Computed values

compound & space group & system & experimental value & functional & remark & result \\
\hline
crocoite (lead chromate) & - & - & - & r2SCAN0 & - & C$_{33}$ 62.6 GPa; C$_{44}$ 27.9 GPa; C$_{66}$ 17.8 GPa \\
dibismuth trimolybdenum dodecaoxide (Bi$_2$Mo$_3$O$_{12}$) & P2$_1$/c, No. 14 & - & static permittivity 19 (ceramic, at microwave frequency) & PBE+D3 & D3 may have made this false; it relaxed far from the starting structure & static ε$_r$ 28.7 \\
NaAsS2 & P21/c & - & - & optB86b-vdW & - & formation energy -0.66 eV per atom \\
Lu$_5$In$_3$ & P6$_3$/mcm, No. 193 & - & - & vdW-DF2 & - & unit cell dimension a 9.027 Å; length of lattice vector c 6.515 Å \\
celestite (strontium sulfate) & - & - & formation enthalpy -1450 kJ/mol (at 298 K) & BLYP & - & formation energy -2.15 eV per atom \\
Pd$_2$Ga & Pnma, No. 62 & - & volume 14.43 Å³/atom (295 K, diffraction) & BLYP & - & atomic volume 16.1 Å³ per atom \\
Cs$_2$W$_3$O$_9$(TeO$_3$) & P6$_3$, No. 173 & - & volume 16.03 Å³/atom (296 K, diffraction) & B3LYP & - & atomic volume 17.2 Å³ per atom \\
AgAuTe4 & P2/c & - & bulk modulus 41.1 GPa (low-pressure monoclinic P2/c, single crystal, 300 K, high-pressure XRD) & B3LYP & - & incompressibility 20 GPa \\
spinel manganese ferrite & Fd-3m, No. 227 & - & - & B3LYP & - & electronic contribution to the dielectric constant 6.05 \\
Pb$_5$S$_2$I$_6$ & C2/m, No. 12 & - & volume 35.26 Å³/atom (diffraction) & rVV10 & - & atomic volume 37.0 Å³ per atom \\
green phase Er211 & - & - & - & DFT-PBEsol & 4f levels left out & calculated band gap 0.75 eV \\
diaspore (aluminium oxyhydroxide) & - & - & formation enthalpy -1000 kJ/mol, or -2.59 eV/atom (evaluated fit to measured solubilities and phase equilibria) & rev-vdW-DF2 & - & formation energy -2.44 eV per atom \\
lanthanum oxytelluride (La$_2$O$_2$Te) & I4/mmm, No. 139 & - & volume 22.26 Å³/atom (diffraction) & LAK & - & atomic volume 23.4 Å³ per atom \\
tetragonal yttrium lithium fluoride & - & - & - & r2SCAN+D4 & the highest polar mode's & transverse optical phonon frequency at the Γ point 458 cm^-1 \\
K2NiF4-type strontium orthotitanate & - & - & volume 13.58 Å³/atom (diffraction) & LAK & - & atomic volume 13.9 Å³ per atom \\
Heusler Fe$_2$MnSi & - & - & ordered moment 2.3 μB (L2_1 full Heusler, for Mn, neutron diffraction) & HSEsol & - & spin magnetic moment μ$_S$ on the iron atom 2.49 μB; spin magnetic moment μ$_S$ on the manganese atom 3.61 μB \\
Mn2ZnAs2 & P-3m1 & on the r2SCAN structure & - & G₀W₀@r2SCAN+U & - & calculated band gap 1.07 eV \\
monoclinic cupric oxide & C2/c, No. 15 & - & - & rev-vdW-DF2 & the same as without the splitting, since it is a metal in rev-vdW-DF2 & highest zone-centre mode frequency (LO/TO splitting included) 525 cm^-1 \\
Sr3Cr2O8 & R-3m & - & - & r2SCAN+D3 & - & formation energy -2.74 eV per atom \\
MgAgAs-type hafnium nickel tin & - & - & - & r2SCAN+rVV10, corrected for spin-orbit coupling & - & formation energy -0.70 eV per atom \\
nickel orthovanadate (Ni$_3$V$_2$O$_8$) & Cmce, No. 64 & - & a = 5.933, b = 11.385, c = 8.239 Å (diffraction, on the paper's own axes) & AM05 & - & unit cell dimension a 5.816 Å; b-axis length 11.334 Å; length of lattice vector c 8.142 Å \\
titanium(III) oxychloride (TiOCl) & Pmmn, No. 59 & - & - & revPBE+D3 & - & magnetization M 0.00 μ_B/atom \\
LiYbW$_2$O$_8$ & P2/c, No. 13 & - & - & DFT-PBE & - & spin magnetic moment μ$_S$ on the ytterbium atom 0.81 μB \\
rock-salt lanthanum nitride & - & - & volume 18.62 Å³/atom (diffraction) & vdW-DF-cx & - & atomic volume 18.2 Å³ per atom \\
KTaO3 & Pm-3m & - & formation enthalpy -1408 kJ/mol (perovskite, powder, calorimetry) & revPBE+D3 & - & formation energy -2.64 eV per atom \\
YNi2B2C & I4/mmm & - & - & BLYP & - & formation energy -0.53 eV per atom \\
α-copper gallium oxide & - & - & highest zone-centre phonon 729 cm⁻¹ (rhombohedral delafossite, Raman spectroscopy) & vdW-DF2 & without LO-TO splitting & top zone-centre optical mode 639 cm^-1 \\
antifluorite dipotassium oxide & Fm-3m, No. 225 & - & formation enthalpy -86.4 kcal/mol, or -1.25 eV/atom (anti-fluorite, 298 K) & revTPSS & - & formation energy -1.02 eV per atom \\
enargite-type copper thiophosphate & - & - & - & DFT (LDA) & - & calculated direct band gap 1.13 eV \\
cubic perovskite strontium germanate & - & - & - & DFT-PBEsol & - & C$_{33}$ 317 GPa; C$_{44}$ 148 GPa; C$_{66}$ 148 GPa \\
NaInTe$_2$ & I4/mcm, No. 140 & - & - & DFT-r2SCAN & - & formation energy -0.74 eV per atom \\
matlockite-type bismuth oxide bromide & - & - & - & r2SCAN+D4 & the highest of several in any direction & long-wavelength LO phonon frequency ω$_{LO}$ 525 cm^-1 \\